Simulation summary

With RPBE, we obtain for ruthenium-site iron (Fe_Ru) in a sheet of RuOCl2 (under -1% of biaxial strain in its plane, 25% Fe) a net spin magnetic moment per cell of 2.315 μB and a maximum spin magnetic moment on a single atom of 2.972 μB.

Calculations on the (010) facet of Ga3AlP3As in Cm, monoclinic (5.9 Å film) with GGA-PBEsol yield an electron affinity χ of 4.94 eV.

Calculations on Au substituting for Ni in NiO in R-3m (1 in 14) with GGA-PBEsol yield a lattice constant a of 2.963 angstrom, a c-axis length of 7.124 angstrom, a mean dopant–neighbour distance over the 6 closest atoms of 2.343 angstrom and a relative variation of the volume per atom of 3.221 %.

With PBE+D3, we obtain for selenium-site arsenic (As_Se) (site 3 of 3) in InGa3Se3S in P3m1, trigonal (1 in 12) (remark: doubtful) a net spin magnetic moment per cell of 0.426 μB and a maximum spin magnetic moment on a single atom of 0.095 μB.

With r²SCAN, we obtain for a neutral Ca vacancy in LiCaN in Pnma (24-atom cell, from the pure elements) a defect formation enthalpy ΔHf of 4.48 eV.

When AlN (P63mc) is measured, the ionisation energy is 9.5 eV (air-exposed epitaxial film, unchanged after sputter and anneal, synchrotron ARUPS). With LDA, we obtain for a sheet of AlN in P-6m2 (3 layers) a valence band maximum below the vacuum level of 5.35 eV.

Calculations on Cd2Zn2Te3Se in R3m, rhombohedral with Stillinger-Weber (force field) yield a Voigt–Reuss–Hill shear modulus of 21.84 GPa, a Hill-averaged Young's modulus of 57.25 GPa, an elastic stiffness constant C11 of 80.61 GPa, an elastic stiffness constant C12 of 36.29 GPa, an elastic stiffness constant C13 of 33.37 GPa and an elastic stiffness constant C33 of 86.39 GPa.

Calculations on neutral aluminum on the nickel site (Al_Ni) in Ni4Al3Sn in Im-3m, cubic (32-atom cell, from the pure elements) with r²SCAN (remark: doubtful) yield a defect formation enthalpy ΔHf of 1.97 eV.

With LDA, we obtain for MgCdZn4O6 in Cm, monoclinic (remark: doubtful: it includes the strain energy of another functional's geometry) a formation energy from the elements of -1.81 eV/atom.

With GGA-PBEsol, we obtain for the (010) facet of TiVO4 in Cmmm, orthorhombic (9.9 Å film) a work function of 5.27 eV.

With WC, we obtain for a sheet of GaTe a valence band maximum below the vacuum level of 5.27 eV.

Calculations on AlGaP2 in P3m1 with PET-OMAD-S (machine-learned potential) yield an average volume per atom of 20.3 A^3/atom.

With GGA-PBE, we obtain for a 2D sheet of PbSnS3 (remark: doubtful: the gap is so narrow that the bands may be crossed or inverted) a computed bandgap energy of 0.12 eV.

With MACE-MPA-0+D3(BJ) (machine-learned potential), we obtain for Sn3ZnO4 in I4mm, tetragonal (remark: doubtful: the cell is unstable against strain in DFT) an elastic stiffness constant C11 of 146.0 GPa, an elastic stiffness constant C12 of 16.85 GPa, an elastic stiffness constant C13 of 20.06 GPa, an elastic stiffness constant C33 of 31.06 GPa and an elastic stiffness constant C44 of 7.38 GPa.

Calculations on the (010) surface of HfWO4 in Pmmm (3.4 Å film) with r²SCAN (remark: doubtful: it includes the strain energy of another functional's geometry) yield a surface energy γ of 1.41 J/m2.

Experiment gives CdTe (F-43m) an ionisation energy of 5.78 eV. With r2SCAN+D4, we obtain for the (10-10) facet of hexagonal CdTe (4.0 Å film) a valence band maximum below the vacuum level of 5.53 eV.

With LDA, we obtain for the (001) surface of rutile WO2 in P42/mnm (5.3 Å film) (remark: doubtful: it includes the strain energy of another functional's geometry) a surface energy γ of 1.80 J/m2.

With MACE-MPA-0 (machine-learned potential), we obtain for B substituting for C in rock-salt NbC in Fm-3m (1 in 16) a substitution energy E_sub of -0.18 eV.

With GGA-PBE, we obtain for the (010) facet of Zr4CN in Cmmm, orthorhombic (11.5 Å film) (remark: doubtful: it includes the strain energy of another functional's geometry) a surface energy γ of 1.87 J/m2.

Calculations on the (010) facet of CoTe2 in Pnnm, orthorhombic (9.3 Å film) with GGA-PBE yield a N(E) within ~0.2 eV of EF of 0.656 states/eV per atom.

With GGA-PBE, we obtain for Pb3S2Se in P-3m1 a lowest zone-center optical phonon frequency (negative if imaginary) of 46.41 1/cm.

With GGA-PBE, we obtain for InScO3 in C2/m, monoclinic a directionally averaged hole effective mass (harmonic mean) of 2.829 m0.

With PET-MAD-S 1.6 (machine-learned potential), we obtain for AgGaSeS in I212121 an average volume per atom of 23.1 A^3/atom.

With GGA-PBE, we obtain for HfMoN2 in P-6m2, hexagonal an average volume per atom of 12.7 A^3/atom.

Calculations on TiNbSi2 in Immm, orthorhombic with MACE-MPA-0 (machine-learned potential) yield an average volume per atom of 15.2 A^3/atom.

With PBE+D3(BJ), we obtain for a 2D sheet of 1T-TiSe2 (1 layer) a work function of 5.29 eV.

When bulk SiO2 (P42/mnm) is measured, the optical gap is 8.75 eV (single crystal, 290 K, optical absorption threshold). With HSE06@PBE, we obtain for the (100) facet of stishovite (SiO2) in P4_2/mnm, tetragonal (4.2 Å film) a computed minimum direct band gap of 6.518 eV.

With SCAN, we obtain for B2NP in P3m1, trigonal (remark: doubtful: it includes the strain energy of another functional's geometry) a formation energy from the elements of -0.34 eV/atom.

Calculations on Ti4Co4SbAs3 in P-43m, cubic with GGA-PBE (remark: doubtful) yield an average high-frequency dielectric constant of 19.90 and a long-wavelength index of refraction (isotropic average) of 4.461.

Calculations on the (11-20) facet of wurtzite CuCl in P6_3mc, hexagonal (7.4 Å film) with RPBE yield an electron affinity χ of 3.34 eV.

With r²SCAN, we obtain for the (100) facet of orthorhombic PtSi in Pnma, orthorhombic (8.4 Å film) a surface energy γ of 1.63 J/m2.

In the lab, bulk AgGa0.5In0.5Se2 (alloy, I-42d) shows a band gap of 1.4 eV (optical transmission edge). Calculations on the (100) facet of Ag2InGaSe4 in I-4, tetragonal (9.0 Å film) with GGA-PBEsol yield a computed bandgap energy of 0.65 eV.